Simulation summary

## wurtzite carborundum, from an initial WZ structure
r2SCAN results
mean clamped-ion dielectric constant: 6.582
polarization-averaged long-wavelength refractive index: 2.566
extraordinary minus ordinary refractive index: 0.066
experiment: electronic permittivity = 6.84 (along c, long-wavelength limit of Cauchy fit to measured indices), refractive index = 2.6686 (2H, at 500 nm); SiC (hexagonal (synthetic moissanite), P63mc): size of the birefringence = 0.043 (single crystal, at 589 nm)

## monoclinic YScTa2O8 [C2, no. 5], [100], [010] shear strain component = +2.25%
LDA results
mean nearest-neighbour (NN) spacing: 1.947 Å
minimum first-shell coordination distance d_min of O: 1.864 Å
longest O bond length in the first coordination shell: 1.956 Å

## GaBNSb [P-6m2]
PBE+D3(BJ) results
elastic constant C44: 10.24 GPa

## trigonal B2NP [P3m1, no. 156]
PBE results
m_h* (harmonic average over directions): 0.326 mₑ
G_VRH: 185.4 GPa
Hill Young's modulus E_H: 431.6 GPa
elastic constant C11: 444.1 GPa
elastic constant C12: 94.12 GPa

## CuAlF4 [R-3m]
SevenNet-0 (machine-learned potential) results
remark: without LO-TO splitting
top zone-centre optical mode: 638 cm-1

## MoS2 (moly disulfide), 2D sheet, uniaxial ε = +0.5% along the shortest lattice translation
LDA results
m_e*: 0.45 mₑ

## tetragonal Ag3Se2 [P-421m, no. 113], same cell size and shape as Cu3Se2
r2SCAN results
calculated electronic band gap: 0.00 eV

## Mo2ReS5Se [P3m1]
LDA results
net magnetization: 0.05 μB per atom

## InAl2As3 [Cmc21]
HSE06@PBE results
calculated electronic band gap: 1.69 eV

## orthorhombic Ti3CN2 [Immm, no. 71]
MACE-MPA-0 (machine-learned potential) results
frequency of the lowest Γ-point optical mode (negative values denote imaginary frequencies): 196.7 cm-1

## LiAg7 [Fm-3m], on the lattice of LiPt7
GFN1-xTB (tight binding) results
bulk elastic modulus: 224 GPa

## KNbO3 [P4mm], +1% uniaxial strain along [100]
RPBE results
calculated direct gap E_g,dir: 2.367 eV

## Y2Sc2GaN5 [I4/mmm]
PBE results
remark: doubtful: the gap is so narrow that the bands may be inverted
m_h* (harmonic average over directions): 0.369 mₑ

## fluorite-type nickel disilicide, -1.5% strain applied along the [110] axis
MACE-MPA-0 (machine-learned potential) results
frequency of the lowest Γ-point optical mode (negative values denote imaginary frequencies): 260.1 cm-1

## hexagonal WSnSe4 [P-6m2, no. 187]
PBE+D3(BJ) results
density of electronic states g(E) within roughly 0.2 eV on either side of the Fermi level: 0.295 states/eV per atom
Drude ħω_p (rms average over x, y and z): 1.983 eV
ω_p (basal plane): 2.362 eV
c-axis Drude plasma frequency: 0.798 eV
direction-averaged ρλ: 43.38 10⁻¹⁶ Ω m²
ρλ figure of merit for basal-plane transport: 30.56 10⁻¹⁶ Ω m²

## rhombohedral ScZnInO4 [R3m, no. 160]
HSE06 results
calculated direct gap E_g,dir: 3.523 eV

## rhombohedral Mo4Te3 [R-3m, no. 166]
SevenNet-0 (machine-learned potential) results
remark: doubtful: it includes the strain energy of another functional's geometry
ΔE_f: 0.30 eV per atom

## Na4Cu3NiF12 [Im-3m]
PBE+U results
volume per atom: 12.8 Å³/atom

## GeSiP2O [Cc]
r²SCAN+D3(BJ) results
m_h* (harmonic average over directions): 0.668 mₑ

## hexagonal InAlO3 [P63/mmc, no. 194], (10-10)-plane biaxial strain: -1%
LDA results
remark: doubtful
m_h* (harmonic average over directions): 1.406 mₑ

## rhombohedral Zr2Ti3N5 [R-3m, no. 166], (0001)-plane biaxial strain: +1.5%
MACE-MPA-0 (machine-learned potential) results
volume per atom: 10.8 Å³/atom

## GeSe (germanium(II) selenide), 2D sheet, isotropic in-plane strain of +1.5%
PET-OMat-S (machine-learned potential) results
remark: doubtful: it relaxed to a cell whose proportions differ from the given one's by over 8%; without LO-TO splitting
top zone-centre optical mode: 235 cm-1

## rock-salt InN [Fm-3m], on the lattice of ZrN
r2SCAN results
mean nearest-neighbour (NN) spacing: 2.294 Å
average nearest-neighbor distance at the 6-coordinate In site: 2.294 Å

## rhodochrosite (manganous carbonate), (10-10)-plane biaxial strain: -1.5%
PBE results
m_e*: 1.55 mₑ

## Sn3SSe5, 2D sheet
PBEsol results
remark: doubtful
E_vac − E_VBM: 6.16 eV

## HgZn3S2Se2 [Cm]
MACE-MPA-0 (machine-learned potential) results
ΔE_f: -0.59 eV per atom

## rhombohedral LaPt2Si [R-3m, no. 166]
optB86b-vdW results
density of electronic states g(E) within roughly 0.2 eV on either side of the Fermi level: 0.448 states/eV per atom
mean Fermi velocity ⟨v_F⟩: 6.186 10⁵ m/s

## HfV2Si3C6 [P31m]
MACE-MPA-0 (machine-learned potential) results
remark: without LO-TO splitting
top zone-centre optical mode: 663 cm-1

## GeSnS3Se [P3m1]
PBE+D3(BJ) results
volume per atom: 21.5 Å³/atom

## orthorhombic BaSrHf2O6 [Amm2, no. 38], (001)-plane biaxial strain: +2%
mBJ results
m_h* (harmonic average over directions): 1.458 mₑ

## tetragonal PtPdSi2 [P4/mmm, no. 123]
PBE results
ΔE_f: -0.25 eV per atom

## hexagonal Cu5Co3 [P-6m2, no. 187]
r2SCAN results
remark: doubtful: it includes the strain energy of another functional's geometry
ΔE_f: 0.41 eV per atom